Computed values

With r2SCAN, we obtain for zinc-blende ZnS in F-43m a ρ of 4.13 g/cm^3, a signed distance to the hull of all other phases (positive above) of -599 meV per atom and a cohesive energy (E_coh) of 3.19 eV per atom. As measured, it has a density of 4.09 g/cm³ (β, 300 K) and a cohesive energy of 609 kJ/mol (zinc blende).

Calculations on PaTaC2 in R-3m with r2SCAN yield a V/N of 13.4 Å^3/atom.

Calculations on Cu₂YNaO₄ in No. 123 with PBEsol yield a V/N of 11.4 Å^3/atom.

Calculations on PdAg₂Cl₄ in No. 123 with r2SCAN+rVV10 yield a magnetic moment per atom of 0.00 μB/atom.

With LDA, we obtain for CsBF₄ in No. 216 (remark: without LO-TO splitting) a top zone-centre optical mode of 1066 1/cm.

With HSE06, we obtain for Cs₂CF₆ in No. 225 a ΔE_f of -1.89 eV per atom.

Calculations on Sr₃RuC₄N₄ in No. 8 with r2SCAN+rVV10 yield a V/N of 16.8 Å^3/atom.

With r2SCAN, we obtain for Ir₂LiSi in No. 225 a ρ of 14.51 g/cm^3, a signed distance to the hull of all other phases (positive above) of -181 meV per atom, a cohesive energy (E_coh) of 5.86 eV per atom and a density of states at the Fermi energy of 0.20 per eV per atom.

Calculations on GaAgCs₂F₆ in No. 12 with r2SCAN+rVV10 yield a V/N of 17.5 Å^3/atom.

Calculations on In₃Cs in No. 119 with r2SCAN yield a calculated E_P at the smallest direct gap of 2.07 eV and a calculated absorption onset offset E_onset − E_g of 0.18 eV.

Calculations on PbSr₂Na₂O₅ in No. 12 with a learned potential, Reuss's bound at 300 K, on a structure that the potential relaxed and DFT didn't yield a Reuss bulk modulus at 300 K from a machine-learning interatomic potential of 65.6 GPa.

Calculations on Au5Cd8O2 in I4/mmm with r2SCAN yield a ρ of 12.01 g/cm^3, a signed distance to the hull of all other phases (positive above) of 59 meV per atom, a cohesive energy (E_coh) of 2.52 eV per atom and a density of states at the Fermi energy of 0.20 per eV per atom.

Calculations on Ca₂H₃Br in No. 164 with r2SCAN+rVV10 yield a V/N of 14.8 Å^3/atom.

Calculations on Sr₂BH₄I₃ in No. 156 (wavelength: 1064) with crystal optics for second-harmonic generation (r2SCAN's bands, shifted to HSE06's gap) yield a birefringence at 1064 nm of 0.050 and a shortest phase-matched second-harmonic wavelength of 474 nm.

With r2SCAN, we obtain for TiN in No. 194 a V/N of 9.6 Å^3/atom. In the lab, TiN (Fm-3m) shows a volume of 9.51 Å³/atom (diffraction).

With HSE06, we obtain for TaMg₂LuO₆ in No. 146 a V/N of 11.5 Å^3/atom.

With PBE, we obtain for CdSc₃N in No. 221 a magnetic moment per atom of 0.00 μB/atom.

With r2SCAN, we obtain for ReNb₂Ti in No. 216 a ΔE_f of -0.19 eV per atom.

With r2SCAN, we obtain for NaAu in P63/mmc a V/N of 25.4 Å^3/atom.

With r2SCAN, averaged at 300 K, we obtain for ordered SnSe₀.₅S₀.₅ in No. 26 an average effective mass of holes of 0.37 m_e.

With HSE06, we obtain for CaLi₂SiO₄ in No. 121 a calculated direct gap E_g^dir of 7.71 eV.

Calculations on CaWO4 in P2/c with the Bethe-Salpeter equation (on r2SCAN's bands) yield a lowest singlet exciton binding energy from the Bethe–Salpeter equation of 1.497 eV, an E(first bright exciton) − E(S_1) of 621 meV, an E(first non-dark singlet) − E(S_1) of 0.000 meV, a total oscillator strength of the lowest bright exciton of 0.78 per nm³, an oscillator strength of the first bright exciton along its strongest polarization direction of 2.3 per nm³ and a singlet–triplet energy gap ΔE_ST of 241.5 meV.

With PBEsol, we obtain for YTe₂ in No. 129 an electron-phonon-coupling-weighted log-average phonon energy of 8.9 meV, a London magnetic penetration depth of the defect-free crystal of 48 nm, a clean-limit coherence length of 2885 nm and an electron–phonon coupling constant times mean square phonon energy of 53 meV².

With r2SCAN, we obtain for Ca3Lu2Sn3O12 in Ia-3d a magnetic moment per atom of 0.00 μB/atom.